Within r²SCAN+U with independent particles and r²SCAN+U's gap, at long wavelengths, Y2W2O7 (space group C2/m) is found to have a long-wavelength birefringence in the independent-particle approximation of 0.050 and a n(0) (IPA) of 2.29. CuAlSeS (space group I212121) was studied in r²SCAN with independent particles and HSE06's gap, at long wavelengths, where its long-wavelength birefringence in the independent-particle approximation equals 0.006 and its n(0) (IPA) equals 2.45. Within r²SCAN+rVV10 with independent particles and HSE06's gap, at long wavelengths, CuMgInTe3 (space group Cm) is found to have a long-wavelength birefringence in the independent-particle approximation of 0.078 and a n(0) (IPA) of 2.80. Mg2V3O8 (space group P63mc) was studied in r²SCAN+U with independent particles and r²SCAN+U's gap, at long wavelengths, where its long-wavelength birefringence in the independent-particle approximation equals 0.557 and its n(0) (IPA) equals 2.53. CsAlS2 (space group C2/c) was studied in r²SCAN+rVV10 with independent particles and HSE06's gap, at long wavelengths, where its long-wavelength birefringence in the independent-particle approximation equals 0.002 and its n(0) (IPA) equals 1.98. BeAl2SiN4 (space group I-42m) was studied in r²SCAN+rVV10 with independent particles and HSE06's gap, at long wavelengths, where its long-wavelength birefringence in the independent-particle approximation equals 0.002 and its n(0) (IPA) equals 2.02. MgCd4Te5 (space group I-4) was studied in r²SCAN with independent particles and G0W0's gap, at long wavelengths, where its long-wavelength birefringence in the independent-particle approximation equals 0.000 and its n(0) (IPA) equals 2.51. Within r²SCAN+rVV10 with independent particles and HSE06's gap, at long wavelengths, Cu2SiTe3 (space group Cc) is found to have a long-wavelength birefringence in the independent-particle approximation of 0.243 and a n(0) (IPA) of 3.55. Within r²SCAN with independent particles and HSE06's gap, at long wavelengths, AgIn2AsTe2 (space group I-4m2) is found to have a long-wavelength birefringence in the independent-particle approximation of 0.048 and a n(0) (IPA) of 3.15. gamma-diindium triselenide was studied in r²SCAN+rVV10 with independent particles and HSE06's gap, at long wavelengths, where its long-wavelength birefringence in the independent-particle approximation equals 0.085 and its n(0) (IPA) equals 2.62. CuIn2PSe2 (space group I-4m2) was studied in r²SCAN with independent particles and HSE06's gap, at long wavelengths, where its long-wavelength birefringence in the independent-particle approximation equals 0.095 and its n(0) (IPA) equals 2.95. molybdenum ditelluride (space group P63/mmc) was studied in r²SCAN with independent particles and HSE06's gap, at long wavelengths, where its long-wavelength birefringence in the independent-particle approximation equals 0.493 and its n(0) (IPA) equals 4.09. Experiment gives it a size of the birefringence of 1.54 (roughly, negative, for light of 1,550 nm, by spectroscopic ellipsometry, on exfoliated multilayer flakes) and a refractive index of 4.84 (2H, at 1550 nm, in the basal plane, spectroscopic ellipsometry). Within r²SCAN with independent particles and G0W0's gap, at long wavelengths, GeNb2O6 (space group C2/c) is found to have a long-wavelength birefringence in the independent-particle approximation of 0.175 and a n(0) (IPA) of 2.32. wolframite nickel(II) tungstate was studied in r²SCAN+U with independent particles and r²SCAN+U's gap, at long wavelengths, where its long-wavelength birefringence in the independent-particle approximation equals 0.139 and its n(0) (IPA) equals 2.38. Within r²SCAN+U with independent particles and r²SCAN+U's gap, at long wavelengths, Li7W5O16 (space group P1) is found to have a long-wavelength birefringence in the independent-particle approximation of 0.139 and a n(0) (IPA) of 2.25. Within r²SCAN with independent particles and HSE06's gap, at long wavelengths, NdSb3Te6 (space group R-3m) is found to have a long-wavelength birefringence in the independent-particle approximation of 0.072 and a n(0) (IPA) of 4.99. Within r²SCAN+rVV10 with independent particles and HSE06's gap, at long wavelengths, CaSn4Te5 (space group I4/mmm) is found to have a long-wavelength birefringence in the independent-particle approximation of 0.961 and a n(0) (IPA) of 5.76. Ag2HgSiTe4 (space group I-4) was studied in r²SCAN+rVV10 with independent particles and HSE06's gap, at long wavelengths, where its long-wavelength birefringence in the independent-particle approximation equals 0.004 and its n(0) (IPA) equals 3.15. Within r²SCAN+U with independent particles and r²SCAN+U's gap, at long wavelengths, Mg2VO3 (space group P-3m1) is found to have a long-wavelength birefringence in the independent-particle approximation of 0.103 and a n(0) (IPA) of 1.96. Within r²SCAN with independent particles and HSE06's gap, at long wavelengths, Sn2OF5 (space group C2/m) is found to have a long-wavelength birefringence in the independent-particle approximation of 0.056 and a n(0) (IPA) of 1.67. Within r²SCAN+rVV10 with independent particles and HSE06's gap, at long wavelengths, In3GaO6 (space group R3) is found to have a long-wavelength birefringence in the independent-particle approximation of 0.047 and a n(0) (IPA) of 2.00. Within r²SCAN with independent particles and HSE06's gap, at long wavelengths, InSe2 (space group C2/m) is found to have a long-wavelength birefringence in the independent-particle approximation of 0.487 and a n(0) (IPA) of 3.12. SbSiTe3 (space group R-3) was studied in r²SCAN+D4 with independent particles and HSE06's gap, at long wavelengths, where its long-wavelength birefringence in the independent-particle approximation equals 0.441 and its n(0) (IPA) equals 3.99. Within r²SCAN+U+rVV10 with independent particles and r²SCAN+U+rVV10's gap, at long wavelengths, molybdenum(V) oxybromide (space group P21/c) is found to have a long-wavelength birefringence in the independent-particle approximation of 0.191 and a n(0) (IPA) of 2.53.